DFT results

formula  space group  system  expt.  functional  remark  largest single-site spin moment (m_max) [Bohr magnetons]
HfTi2VO8  P-1  -  -  HSE06+D3(BJ)-ATM  -  0.810
H4CoO2Cl2  C2/m, no. 12  -  ordered moment = 3.3 μB (for Co, roughly, in a ferrimagnetic phase that a magnetic field induces, by neutron diffraction, on a single crystal)  PBEsol  -  2.518
Na2MnCl4  Pbam, no. 55  -  -  PBE  -  4.618
LiCoF4  P2_1/c, no. 14  (0 1 0) face, t_film = 7.2 Å  -  PBE  not the ground state  2.803
ZrPCl  P3m1, no. 156  oxygen-for-chlorine substitution, +2.4% (0001) epitaxial strain, dopant fraction 1/9  -  PBE+D3(BJ)  -  0.089
Na2IrO3  C2/m, no. 12  -  ordered moment = 0.22 μB (single crystal, for Ir, single-crystal neutron diffraction)  HSE06  -  0.463
CrSiTe3  -  sheet  -  PBEsol  -  3.001
Na3MnCAsO7  P21/m  -  -  r2SCAN  -  4.545
Nb4CrN5  I4/mmm  -  -  HSE03  not the ground state  2.532
rock-salt EuO  -  (0 0 1) face, t_film = 5.1 Å  -  HSEsol  -  6.712
InAlO3  R3m  neutral In interstitial, 35-atom cell  -  r2SCAN  -  0.065
hexagonal FeSe  P6_3/mmc, no. 194  -  -  HSE06  -  3.528
SrCo2P2  I4/mmm, no. 139  (1 0 1) face, t_film = 3.5 Å  -  PBEsol  -  0.644
VO2  Pnma, no. 62  -  -  WC  -  0.757
Ce2BiO2  I4/mmm, no. 139  (1 0 1) face, t_film = 7.6 Å  -  PBEsol  -  0.618
perovskite KNiF3  Pm-3m  -  ordered moment = 1.9 μB (perovskite, for Ni, neutron diffraction)  r2SCAN  -  1.702
Ga5AlAs6  R3, no. 146  neutral arsenic-on-gallium antisite defect (site 3 of 3), 48 atoms/cell  -  r²SCAN+rVV10  -  0.000
InCr2FeO4Cl4  -  sheet  -  LDA  not the ground state  3.682
A-Gd2O3  -  (0001) face, t_film = 5.8 Å  -  r²SCAN+rVV10  -  6.752
CrBr3  -  sheet  -  vdW-DF2  -  2.858
GeCr2SiTe6  R3, no. 146  sheet, 1-layer  -  r²SCAN+rVV10  -  3.139
MnSe  R-3m, no. 166  -  -  PBE  -  4.055
Na5NiSO2  P4/mmm  -  -  vdW-DF-C09  -  0.763
ZnVF5  C2/c  -  -  PBEsol  -  1.810
CoRh2O4  I4_1/amd, no. 141  -  CoRh2O4 (cubic spinel, Fd-3m): ordered moment = 3.11 μB (for Co, 4 K, neutron powder diffraction)  LAK  -  2.620
Mg2Zn3O5  Imm2, no. 44  nitrogen-for-oxygen substitution (site 3 of 3), 20% N-doped  -  r2SCAN  doubtful  0.594
ilmenite-type NiTiO3  -  (0001) face, t_film = 9.2 Å  -  PBEsol+U  -  1.725
O'3-NaNiO2  -  -  ordered moment = 1 μB (monoclinic Jahn-Teller distorted layered structure, powder, for Ni, neutron diffraction)  r2SCAN  -  0.848
Ga5AlSb6  P3m1, no. 156  neutral gallium vacancy (site 1 of 5), 36 atoms/cell  -  PBEsol  -  0.092
NdN  Fm-3m, no. 225  -  ordered moment = 2.69 μB (for Nd, by neutron diffraction, on a powder)  HSE06+D3(BJ)  -  2.850
Zr3VO8  Immm  (001) surface, 10.2 Å film  -  PBE  doubtful  1.270
rhombohedral CrCl3  -  sheet, 2L  -  LDA  -  2.693